* LiGeNO [Pmmn]: r2SCAN calculated direct band gap 2.557 eV
* KZn₂AlO₄ [I4̄2m, tetragonal]: r2SCAN theoretical density 4.362 g cm⁻³, average nearest-neighbor distance ⟨dNN⟩ 1.925 Å, length of lattice vector a 5.158 Å, c-axis lattice parameter 7.463 Å, mean K-site bond distance (CN = 4) 2.498 Å
* SrMgGa₃ [I4̄m2, tetragonal]: HSE12 N(E) within ~0.2 eV of EF 0.207 states/eV per atom, G_Hill 40.93 GPa, VRH-averaged elastic modulus E 96.58 GPa, elastic tensor component C11 90.95 GPa, elastic tensor component C12 30.96 GPa, elastic tensor component C13 24.55 GPa
* Ba₂Zn₂SiGa [P6̄m2, hexagonal]: r2SCAN electron-phonon resistivity at 300 K 68.0 uOhm cm
* Y2Rh2Sb [Immm]: r2SCAN+SOC average volume per atom 21.1 Å³ per atom
* HgZn₃S₃Te [R3m, rhombohedral]: PBEsol (remark: without LO-TO splitting) highest phonon wavenumber at q = 0 (without LO–TO splitting) 320 1/cm
* MgS [R3m]: r2SCAN+D3(BJ)-ATM (remark: without LO-TO splitting) highest phonon wavenumber at q = 0 (without LO–TO splitting) 384 1/cm [measured: MgS (Fm-3m): highest zone-centre phonon = 240 cm⁻¹ (infrared spectroscopy)]
* CaMg₃Se₄ [Cm, monoclinic], -3.6% uniaxial deformation along [010]: vdW-DF-cx E_strained − E_unstrained 4.262 meV per atom, uniaxial stress (tension positive) -1.343 GPa